Calculated properties

1. Fe2OSe [P4/mmm]: r2SCAN+rVV10 (remark: not the ground state) magnetic moment 1.9 μ_B/atom
2. InGa2PAs2 [Imm2]: r2SCAN m_h* (harmonic average over directions) 0.146 m_0, G_H 42.70 GPa, polycrystalline Young's modulus (Hill) 106.8 GPa, polycrystalline Poisson's ratio ν (Hill average) 0.251, empirical-model Hv 6.448 GPa
3. MgCd2CuS4 [P3m1]: PBE calculated bandgap 0.0 eV
4. Th5Bi3 [P63/mcm]: PBEsol E_form -0.4 eV per atom
5. Bi2Te3, sheet: HSE06@PBE EA 4.3 eV
6. Mo [Im-3m]: PBE crystallographic density D_x 10.11 g cm⁻³, ⟨d_NN⟩ 2.736 Å, length of lattice vector a 3.159 Å, average of the 8 shortest interatomic distances from the Mo site 2.736 Å [experiment: density = 10.2 g/cm³ (cubic), a = 3.146 Å (X-ray powder camera)]
7. CsSnClI2 [Pmmm], -0.5% uniaxial strain along [010]: PBE+D3(BJ) volume 42 Å3/atom
8. InBSb2 [R3m]: PET-OMat-S (machine-learned potential) volume 26 Å3/atom
9. Ba2SnTiO6 [P4/mmm]: PBE calculated lowest direct band-gap energy E_dir 1.918 eV
10. WTiCN [P-3m1], +0.75% biaxial strain in the (0001) plane: SevenNet-l3i5 (machine-learned potential) volume 10 Å3/atom
11. Sn2Ga2Te5 [P-3m1]: rVV10 crystallographic density D_x 6.061 g cm⁻³, ⟨d_NN⟩ 2.976 Å, length of lattice vector a 4.296 Å, c-axis length 17.39 Å, average of the 6 shortest interatomic distances from the Sn site 3.141 Å
12. TaW3Ag [Cm]: r2SCAN+rVV10 (remark: doubtful: the average over energy may be far from the value at the Fermi level itself, and can even change the other way) density of states within about 0.2 eV of the Fermi energy 0.619 states/eV per atom
13. Sn3PbS2Se2, 2D sheet, +0.75% biaxial strain in its plane: PBE0@PBE calculated lowest direct band-gap energy E_dir 2.358 eV
14. LuTaO4 [P-4m2]: PBEsol lowest zone-center optical phonon frequency (negative if imaginary) -151.2 cm-1
15. ordered Hg0.5Mg0.5Se0.5Te0.5 [Pmm2]: PET-OMat-S (machine-learned potential) volume 32 Å3/atom
16. ordered MgSi0.5Ge0.5O3 [R3]: MACE-MPA-0 (machine-learned potential) C44 101.5 GPa, polycrystalline Poisson's ratio ν (Hill average) 0.257, longitudinal acoustic velocity (polycrystalline average) 8.593 km s⁻¹, polycrystalline shear wave velocity 4.912 km s⁻¹, θ_D^el 768.5 K
17. rock-salt SnTe [Fm-3m]: PBEsol G_H 30.85 GPa, polycrystalline Young's modulus (Hill) 76.05 GPa, C11 137.8 GPa, C12 2.18 GPa, C44 17.06 GPa, polycrystalline Poisson's ratio ν (Hill average) 0.233 [experiment: shear modulus = 19.7 GPa (ultrasonic pulse echo), Young's modulus = 51.2 GPa (ultrasonic pulse echo), C11 = 112.5 GPa (298 K), C12 = 2.1 GPa (298 K), C44 = 9.69 GPa (298 K), Poisson's ratio = 0.3 (ultrasonic pulse echo)]
18. Pb2TlTaO6 [Fm-3m]: PBE calculated bandgap 2.1 eV
19. orthorhombic tridymite (SiO2) [C222_1], +1% biaxial strain in the (001) plane: PBE lowest zone-center optical phonon frequency (negative if imaginary) 37.73 cm-1
20. Zn2InAl3O8 [Cm]: HSE06@PBE calculated bandgap 3.9 eV
21. cubic perovskite PbSnO3: PW91 G_H 77.39 GPa, polycrystalline Young's modulus (Hill) 195.7 GPa, C11 260.6 GPa, C12 77.39 GPa, C44 69.14 GPa
22. Cd3P2 [Pn-3m]: r2SCAN (remark: doubtful) density of states within about 0.2 eV of the Fermi energy 0.050 states/eV per atom
23. MoTe2 [P2_1/m], +3% biaxial strain in the (001) plane: r2SCAN+rVV10 density of states within about 0.4 eV of the Fermi energy 0.359 states/eV per atom, strain energy 18.30 meV/atom, mean in-plane stress (negative in compression) 3.823 GPa
24. Li3Ni3AgO8 [R-3m], +2% biaxial strain in the (0001) plane: SevenNet-l3i5 (machine-learned potential) volume 10 Å3/atom
25. Ru2Co2NiSi10 [R3m], -0.75% uniaxial strain along [0001]: PBE average strain perpendicular to the loading direction 0.233 %
26. matlockite-type BaFCl [P4/nmm], +0.5% uniaxial strain along [110]: PBE length of lattice vector a 4.449 Å, c-axis length 7.321 Å, crystallographic density D_x 4.395 g cm⁻³, ⟨d_NN⟩ 2.868 Å, shortest Ba–neighbor distance in the first coordination shell 2.680 Å, longest Ba bond length in the first coordination shell 2.680 Å [experiment: unstrained BaFCl (tetragonal, P4/nmm): density = 4.51 g/cm³ (291 K); unstrained BaFCl (PbFCl type, P4/nmm): a = 4.391 Å]
27. Pb3Sn2S2Se3 [R-3m], +3% biaxial strain in the (10-10) plane: PET-MAD-S 1.6 (machine-learned potential) strain energy 11.20 meV/atom, mean in-plane stress (negative in compression) 2.156 GPa
28. ordered Ga0.6Al0.4P0.6As0.4 [R3m], +4.5% shear strain between [0001] and [1-100]: PET-OMAD-S+D3(BJ) (machine-learned potential) strain energy 4.643 meV/atom, shear stress component 1.572 GPa
29. Al2NP [R3m], +1.5% biaxial strain in the (0001) plane: MACE-MPA-0 (machine-learned potential) (remark: without LO-TO splitting) maximum zone-center phonon frequency (no LO-TO splitting) 642 cm-1
30. NiO, 2D sheet: PBE magnetic moment 0.5 μ_B/atom
31. TiPdSi2 [Pmc2_1], -1.2% uniaxial strain along [001]: PBEsol density of states within about 0.2 eV of the Fermi energy 0.425 states/eV per atom, strain energy 0.598 meV/atom, tension-positive uniaxial stress -1.171 GPa
32. ordered GeS0.25Se0.5Te0.25 [Pm]: rev-vdW-DF2 E_form -0.2 eV per atom